DFT results

Q: What does PBEsol give for a (110)-oriented surface of CsCl-type rubidium bromide in Pm-3m (8.6 Å thick film)?
A: The computed minimum vertical band gap is 3.549 eV.
Experiment gives bulk RbBr (Fm-3m) a band gap of 7.7 eV (single crystal).

Q: What does PET-OMat-S (machine-learned potential) give for Ir<sub>Hf</sub><sup>×</sup> (10-fold site) in Hf<sub>2</sub>IrAgSn<sub>2</sub> in R3m (24-atom cell, chemical potentials of the pure elements)?
A: The formation enthalpy is 3.49 eV.

Task: estimate the PBEsol result for ScGe<sub>2</sub>TaO<sub>8</sub> in I-4.
Answer: average volume per atom 10.0 Å³ per atom

Q: What does PBE give for Hf2ZrC2N in P3m1 (under +2.4% of biaxial strain in the (0001) plane)?
A: The unit cell dimension a is 3.356 Å and the lattice constant c is 7.929 Å.

Q: What does PW91 give for a sheet of boron nitride (BN) in P-6m2 (3 ML)?
A: The computed E<sub>g</sub> is 4.42 eV.
Experiment gives BN (P-6m2) an optical gap of 6.15 eV (nanostructure, 1 layer, 4 K, deep-UV reflectance contrast).

Task: estimate the LDA result for AlInO3 in R3c.
Answer: computed E<sub>g</sub> 2.19 eV

Q: What does SevenNet-0+D3(BJ) (machine-learned potential) give for a (10-11)-oriented surface of rhombohedral aluminum carbide (5.8 Å thick film)?
A: The E<sub>surf</sub> is 1.87 J/m².

Q: What does HSE06@PBE give for the (010) surface of GaAl2As3 in Imm2 (12.2 Å film)?
A: The ionization energy is 5.55 eV.

Task: estimate the PBEsol result for a (110)-oriented surface of aluminum arsenide (AlAs) (8.0 Å thick film).
Answer: EA 4.35 eV
As measured, AlAs (F-43m) has an electron affinity of 3.5 eV (approximate value).

Task: estimate the PBE result for a sheet of Ge<sub>4</sub>H (outermost H replaced by Br).
Answer: computed E<sub>g</sub> 0.24 eV

Q: What does WC give for a (11-20)-oriented surface of AlBSb<sub>2</sub> in R3m (6.0 Å thick film)?
A: The electron work function is 4.03 eV.

Q: What does HSE06@PBE give for PbCdSe<sub>2</sub> in P3m1?
A: The computed maximum bandgap in the neighbourhood of the Fermi energy is 1.383 eV and the computed energy separation between the highest filled and lowest empty states is 1.383 eV.

Q: What does HSE06 give for V<sub>In</sub><sup>×</sup> (site 2 of 2) in Sc<sub>4</sub>In<sub>2</sub>AlN<sub>7</sub> in R3m (42 atoms/cell) (remark: doubtful: the moment doesn't fit the electron count, so bands are partly filled on this k-mesh)?
A: The computed maximum bandgap in the neighbourhood of the Fermi energy is 1.602 eV, the computed energy separation between the highest filled and lowest empty states is 0.000 eV, the total magnetization of the cell is 1.5 μB and the maximum site-projected spin moment is 0.398 μB.

Task: estimate the PBEsol result for Sc<sub>6</sub>Ga<sub>2</sub>BAl<sub>3</sub>N<sub>12</sub> in P31m (remark: doubtful).
Answer: directional harmonic mean hole mass ⟨1/m<sub>h</sub>*⟩⁻¹ 4.445 mₑ

Task: estimate the MEAM (force field) result for the (110) surface of MnFe2Ni3 in Pmmm (4.0 Å film).
Answer: E<sub>surf</sub> 1.82 J/m²

Task: estimate the HSE03 result for FeSi-type RuGe (remark: doubtful: the step to a band edge, which was taken from another method's bands, may not hold here).
Answer: computed minimum vertical band gap 0.490 eV
Experiment gives it a band gap of 0.15 eV (B20 cubic, ceramic, electrical resistivity).

Task: estimate the PBEsol result for V<sub>Ti</sub><sup>×</sup> (site 1 of 2) in HfTi<sub>2</sub>WSi<sub>8</sub> in Pm (24 atoms/cell).
Answer: mean density of states in a window of roughly ±0.4 eV centred on E<sub>F</sub> 0.304 states/eV per atom

Q: What does LDA give for Sc8AlInN10 in P2/m?
A: The mass density is 4.934 g/cm^3, the average nearest-neighbor distance is 2.184 Å, the unit cell dimension a is 5.432 Å, the b lattice parameter is 3.135 Å, the lattice constant c is 12.80 Å and the angle between the a and c axes of the conventional cell is 98.00 degrees.

Q: What does PET-OMat-S (machine-learned potential) give for ScIn<sub>2</sub>AlGa<sub>2</sub>N<sub>6</sub> in Cm?
A: The bulk elastic modulus is 145 GPa.

Task: estimate the PBE result for a (010)-oriented surface of ordered In<sub>0.25</sub>Ga<sub>0.75</sub>As in Cm (4.1 Å thick film).
Answer: average nearest-neighbor distance 2.456 Å, distance between the top and bottom atomic planes of the slab 2.895 Å and separation of the closest pair of atoms 2.429 Å

Q: What does LDA give for a (100)-oriented surface of Co<sub>3</sub>NiCu<sub>2</sub> in C2/m (8.3 Å thick film)?
A: The mean density of states in a window of roughly ±0.2 eV centred on E<sub>F</sub> is 1.280 states/eV per atom, the spin polarization near E<sub>F</sub> is -74.88 % and the maximum site-projected spin moment is 1.555 μB.

Task: estimate the HSE06@PBE result for a sheet of ordered GeS<sub>0.5</sub>Se<sub>0.5</sub> in P2<sub>1</sub>/m (1-layer-thick film).
Answer: computed minimum vertical band gap 1.945 eV
Experiment gives bulk GeS0.5Se0.5 (alloy, Pnma) a smallest direct gap of 1.38 eV (polarised absorption and photoreflectance).

Q: What does r2SCAN give for P<sub>C</sub> (site 6 of 6) in HfSiC<sub>2</sub> in P3m1 (16.7% P-doped)?
A: The computed maximum bandgap in the neighbourhood of the Fermi energy is 0.606 eV and the computed energy separation between the highest filled and lowest empty states is 0.000 eV.

Task: estimate the r2SCAN result for Cl<sub>O</sub> (site 1 of 3) in ScLuAl<sub>2</sub>O<sub>6</sub> in P-3m1 (substitution level 1/18).
Answer: total magnetization of the cell 0.997 μB and maximum site-projected spin moment 0.159 μB